Computed values

## MnO in P63/m
r2SCAN+U results
volume: 16.0 Å³ per atom
measured: MnO (Fm-3m): volume 10.97 Å³/atom (diffraction)

## SnGe2 in C2/m
r²SCAN results
volume: 26.7 Å³ per atom

## V2GeAs in P21/m
r²SCAN results
volume: 16.0 Å³ per atom

## ZnSbCl7 in P-1
r2SCAN+rVV10 results
volume: 25.2 Å³ per atom

## CuZnVO4 in R3
r2SCAN+U+rVV10 results
volume: 13.4 Å³ per atom

## SnCuP in C2/m
r2SCAN+rVV10 results
volume: 20.5 Å³ per atom

## Cu2O(SeO4) in C2/c
r²SCAN results
volume: 11.6 Å³ per atom

## ordered In0.5Ga0.5Sb2 in Cm
r2SCAN+rVV10 results
volume: 31.2 Å³ per atom

## BeZnSe2 in P-4m2
r2SCAN+rVV10 results
volume: 19.7 Å³ per atom

## Y3ScO12H12 in Pm
r2SCAN+rVV10 results
volume: 8.2 Å³ per atom

## Zr3O7 in Immm
r2SCAN+rVV10 results
volume: 10.9 Å³ per atom

## Ga2Si2O7 in P-1
r²SCAN results
volume: 11.0 Å³ per atom

## VMn2O5 in C2/c
HSE06 results
volume: 12.2 Å³ per atom

## RhCrV4 in Cmmm
r²SCAN results
volume: 13.0 Å³ per atom

## Ca2SbF2 in I4/mmm, nonmagnetic calculation
r²SCAN results
volume: 19.6 Å³ per atom

## SnZrHfO5 in Cmc21
r2SCAN+rVV10 results
volume: 15.2 Å³ per atom